r2SCAN+D4 gives monoclinic MgBe₂SeS₂ (space group #9) (+2.4% axial strain in the [001] direction) a volume of 17.9 Å^3/atom. PET-OMat-S (machine-learned potential) gives tetragonal RbCsMgBr₄ (space group #107) a volume of 37.2 Å^3/atom. BEEF-vdW predicts that trigonal Sn₄S₅Te₃ (space group #156) (remark: doubtful: it relaxed to a cell whose proportions differ from the given one's by over 8%) has a volume of 29.0 Å^3/atom. PET-MAD-S 1.6 (machine-learned potential) predicts that half-Heusler ScPtSb ((110)-plane biaxial strain: -1%) has a volume of 21.1 Å^3/atom. r2SCAN meta-GGA gives cubic Hf₂RuCu (space group #225) (-0.8% axial strain in the [110] direction) a volume of 16.9 Å^3/atom. GGA-PBEsol gives monoclinic YC₂ (space group #12) a volume of 12.8 Å^3/atom. Experiment gives YC2 (I4/mmm) a volume of 13.95 Å³/atom (diffraction). DFT-LDA gives RhF3 (space group R-3c) a volume of 11.0 Å^3/atom. As measured, it has a volume of 11.64 Å³/atom (diffraction). HSE06 hybrid DFT gives tetragonal Ba₂HfSe₄ (space group #139) a volume of 31.0 Å^3/atom. DFT-LDA gives PbTi2SnO6 (space group Amm2) (remark: doubtful: it relaxed to a cell whose proportions differ from the given one's by over 8%) a volume of 12.3 Å^3/atom. GGA-PBEsol gives monoclinic TaNb₃As₂P₂ (space group #8) ((001)-plane biaxial strain: -3.6%) a volume of 15.7 Å^3/atom. GGA-PBEsol gives orthorhombic TiGaSi (space group #63) (at 9 GPa) a volume of 13.8 Å^3/atom. vdW-DF2 gives monoclinic RbI₂ (space group #12) a volume of 52.0 Å^3/atom. HSE06 hybrid DFT predicts that tetragonal AuRhCu₂ (space group #123) (remark: doubtful: it relaxed to a cell whose proportions differ from the given one's by over 8%) has a volume of 13.7 Å^3/atom. optB88-vdW predicts that rhombohedral PtNi₂Si₄ (space group #166) (at 3 GPa) has a volume of 13.8 Å^3/atom. GGA-PBEsol gives AlScN2 (space group P-4m2) a volume of 12.3 Å^3/atom. r2SCAN+SOC gives TiPt5 (space group Cmmm) a volume of 15.1 Å^3/atom. r2SCAN meta-GGA predicts that trigonal TiSi₃C₄ (space group #156) has a volume of 11.0 Å^3/atom. PET-MAD-S 1.6 (machine-learned potential) gives monoclinic Ti₂TaMoNb₂C₆ (space group #5) ((001)-plane biaxial strain: -0.5%) a volume of 10.6 Å^3/atom. HSE06 hybrid DFT gives monoclinic Cs₂LiAgThO₄ (space group #8) a volume of 19.4 Å^3/atom. HSE06 hybrid DFT gives tetragonal LiZn₂GaSe₄ (space group #121) a volume of 23.1 Å^3/atom. PET-OMat-S (machine-learned potential) gives PbMg2HgTe4 (space group P2/m) a volume of 30.0 Å^3/atom. TM gives TiNbO4 (space group I-4m2) a volume of 12.4 Å^3/atom. r2SCAN+D4 gives orthorhombic SrCa₂Ga₄ (space group #71) ((001)-plane biaxial strain: +3.6%) a volume of 27.1 Å^3/atom. r2SCAN+D3(BJ)-ATM gives orthorhombic InBiS₃ (space group #62) a volume of 24.0 Å^3/atom. PET-OMAD-S (machine-learned potential) predicts that trigonal AgAlS₂ (space group #156) ((11-20)-plane biaxial strain: +1.5%) has a volume of 18.2 Å^3/atom. Experiment gives unstrained AgAlS2 (P3m1) a volume of 18.14 Å³/atom (diffraction). GGA-PBEsol gives GaAl2Sb3 (space group C222) a volume of 29.0 Å^3/atom. r2SCAN+rVV10 gives trigonal Mo₄STe₇ (space group #156) (-3% axial strain in the [0001] direction) a volume of 24.0 Å^3/atom. GGA-PBEsol gives orthorhombic RuCuAl₆ (space group #65) a volume of 14.9 Å^3/atom. r2SCAN+D3(BJ) gives cubic MgHe₂TiF₆ (space group #225) a volume of 11.4 Å^3/atom. rVV10 predicts that NS (space group P21/c) has a volume of 16.6 Å^3/atom. GGA-PBEsol gives tetragonal InGa₂P₂As (space group #119) ((001)-plane biaxial strain: +2.4%) a volume of 23.2 Å^3/atom. HSE06 hybrid DFT predicts that Ni3Sb (space group Pm-3m) has a volume of 12.5 Å^3/atom. In the lab, Ni3Sb (Pmmn) shows a volume of 13.02 Å³/atom (diffraction).